We ran HSE06+D3 on Lu$_2$Mg$_2$NiCuBi$_4$ (space group R3m, rhombohedral) and found that its volume is 23 Å³ per atom.
We ran DFT-r2SCAN on SrY$_2$Al$_2$Ge$_2$Te$_3$ (space group R3m, rhombohedral) and found that its volume is 29 Å³ per atom.
We ran DFT-r2SCAN on Li$_2$Zr$_3$N$_4$ (space group R3m, rhombohedral) and found that its volume is 11 Å³ per atom.
When CuCo$_2$O$_3$ (space group Immm, orthorhombic) is calculated with DFT-r2SCAN, the volume is 9 Å³ per atom.
When α-ZrSi (space group Pnma, orthorhombic) is calculated with DFT-r2SCAN, the volume is 18 Å³ per atom. In experiments on it, the volume is 17.41 Å³/atom (diffraction).
When ScTi2O4 (space group Cmmm) is calculated with DFT-PBEsol, the volume is 10 Å³ per atom.
When LiGaBr4 (space group I-4) is calculated with DFT-r2SCAN, the volume is 32 Å³ per atom.
We ran DFT-r2SCAN on Na6Zr14N21 (space group P-3) and found that its volume is 13 Å³ per atom.
We ran DFT-r2SCAN on InGa$_2$Al$_3$As$_6$ (space group C222, orthorhombic) and found that its volume is 24 Å³ per atom.
When ordered Hf$_{11}$Ta$_{0.5}$Nb$_{0.5}$O$_{12}$N$_8$ (space group Pm, monoclinic) is calculated with r2SCANh, the volume is 14 Å³ per atom.
When Ti$_{35}$N$_{36}$ (space group P2/m, monoclinic) is calculated with DFT-r2SCAN, the volume is 10 Å³ per atom.
When CaEu$_2$As$_4$ (space group Fdd2, orthorhombic) is calculated with r2SCAN+rVV10, the volume is 25 Å³ per atom.
We ran DFT-r2SCAN on MgNiIn$_2$ (space group Cmcm, orthorhombic) and found that its volume is 19 Å³ per atom.
We ran DFT-r2SCAN on Mn$_3$Pt$_7$Au$_2$ (space group C222$_1$, orthorhombic) and found that its volume is 15 Å³ per atom.
When Y8O7(O2)5 (space group P-1) is calculated with r2SCAN+rVV10, the volume is 13 Å³ per atom.
We ran DFT-r2SCAN on Hf3Os2Au2 (space group I4/mmm) and found that its volume is 17 Å³ per atom.
We ran DFT-HSE06 on YZnAsO (space group P4/nmm, tetragonal) and found that its volume is 17 Å³ per atom.
When LiAg3Ta4O12 (space group Pm) is calculated with DFT-r2SCAN, the volume is 12 Å³ per atom.
When Ge$_2$P$_2$S$_6$ (space group R-3, rhombohedral) is calculated with r2SCAN+rVV10, the volume is 22 Å³ per atom.
We ran r2SCAN+rVV10 on TeSeO$_4$ (space group Ima2, orthorhombic) and found that its volume is 15 Å³ per atom. Experimentally, TeSeO4 (P1) has a volume of 15.14 Å³/atom (diffraction).
We ran r2SCAN+D4 on Bi$_3$O$_2$S$_3$ (space group I4/mmm, tetragonal) and found that its volume is 21 Å³ per atom. When it is measured, the volume is 20.31 Å³/atom (diffraction).
When PbY$_{16}$Ni$_{15}$O$_{56}$ (space group R-3m, rhombohedral) is calculated with r2SCAN+U, the volume is 11 Å³ per atom.
We ran r2SCAN+rVV10 on ordered In$_{0.75}$Al$_{0.25}$Sb (space group P-43m, cubic) and found that its volume is 33 Å³ per atom.
When LaIrS (space group P2$_1$3, cubic) is calculated with DFT-r2SCAN, the volume is 21 Å³ per atom.